DFT results

optPBE-vdW predicts that TiBi2FeO6 (R3) has a mean atomic volume of 13.1 Å³/atom.
Measurements on unstrained Ti2Cu3 (P4/nmm) find a volume of 13.67 Å³/atom (diffraction). PBEsol gives Ti2Cu3 (P4/nmm) (+2.4% equibiaxial strain in (001)) a mean atomic volume of 13.7 Å³/atom.
HSE06 gives Lu3AlO6 (Cmc2_1) a mean atomic volume of 12.5 Å³/atom.
MACE-MPA-0 (machine-learned potential) predicts that TaNbCo2 (P2_1/m) has a mean atomic volume of 14.3 Å³/atom.
PET-OMAD-S (machine-learned potential) gives Ti4Mn2Rh4Au2Al3Ga (Fmm2) (uniaxial strain ε = -1.5% along [010]) a mean atomic volume of 13.8 Å³/atom.
PET-OMat-S (machine-learned potential) gives In2AlN2As (P3m1) (+2% biaxial strain in the (0001) plane) a mean atomic volume of 18.4 Å³/atom.
PBEsol predicts that Fe2Pt2Ni5 (C2/m) has a mean atomic volume of 11.8 Å³/atom.
r²SCAN+D3(BJ) gives C10H7Sb3 (P-1) a mean atomic volume of 15.1 Å³/atom.